| formula | space group | case | expt. | theory | volume [Å³ per atom] |
|---|---|---|---|---|---|
| minrecordite (CaZn(CO3)2) | - | - | - | DFT-r2SCAN | 11 |
| Ti4AlSi7 | Pmm2 | - | - | DFT-r2SCAN | 14 |
| CdAlSbTe | R3m | - | - | r2SCAN+rVV10 | 32 |
| Ho4Ni3Zn | Pmm2 | - | - | DFT-r2SCAN | 20 |
| TiTa3Nb2 | Cmmm | - | - | DFT-r2SCAN | 18 |
| Sr2CaAlO4F | Fmmm | - | - | DFT-r2SCAN | 13 |
| Ga3GeAs4 | I-42m | - | - | r2SCAN+rVV10 | 23 |
| Zn3BeSe4 | P-43m | - | - | DFT (LDA) | 20 |
| Tm7Ta8VC16 | P-1 | non-spin-polarized | - | DFT-r2SCAN | 12 |
| calcium wolframate (CaWO4) | I4_1/a | - | volume = 13.03 Å³/atom (diffraction) | DFT-HSE06 | 13 |
| half-Heusler TiNiSn | F-43m | - | volume = 17.44 Å³/atom (diffraction) | DFT-HSE06 | 17 |
| Zr3Zn5 | P4/mmm | - | - | r2SCAN+rVV10 | 17 |
| BiZrO4 | P-1 | - | - | DFT-HSE06 | 13 |
| LaPt3S4 | Pm-3n | - | - | DFT (LDA) | 18 |
| Ag2CdSiTe2Se2 | C2 | - | - | DFT-r2SCAN | 28 |
| Li3TlNb8O22 | P1 | - | - | r2SCANh | 12 |